Computed values

GGA-PBEsol run on Au5Ga4Sb3 (space group No. 166) finished: atomic volume = 21.1 Å³/atom
r2SCAN+rVV10 run on lead chloride (space group No. 189) finished: atomic volume = 25.0 Å³/atom [measured: PbCl2 (Pnma): volume 25.91 Å³/atom (diffraction)]
r²SCAN run on strontium fluoride (space group No. 189) finished: D_calc = 4.78 g/cm^3, E_compound − E_competing phases = 33 meV atom⁻¹, atomisation energy per atom = 5.39 eV atom⁻¹ [measured: SrF2 (Fm-3m): density 4.24 g/cm³ (theoretical full density), cohesive energy 5.28 eV per atom (heats of formation)]
r²SCAN run on LuHgIn2 (space group No. 123) finished: D_calc = 10.89 g/cm^3, E_compound − E_competing phases = -8 meV atom⁻¹, atomisation energy per atom = 2.79 eV atom⁻¹, N(EF) = 0.30 per eV per atom
DD-r2SCANH with spin-orbit coupling run on K2NaInP2 (space group No. 72) finished: calculated electronic band gap = 2.41 eV
r²SCAN run on skutterudite iridium triphosphide finished: magnetization M = 0.00 μB/atom
r²SCAN run on Rb3MoN3 (space group No. 63) finished: magnetization M = 0.29 μB/atom
GGA-PBEsol run on CoPtP (space group No. 129) finished: phonon-limited electrical resistivity at 300 K in the lowest-resistivity direction = 21.26 micro-ohm cm, electrical resistivity anisotropy ratio (max/min) = 1.25, electron-phonon resistivity at 77 K in the Ziman approximation = 4.33 micro-ohm cm, phonon-limited TCR at 300 K = 0.37 % per K, Drude transport lifetime τtr at T = 300 K = 30.7 fs, ħω_p (PBEsol) = 2.55 eV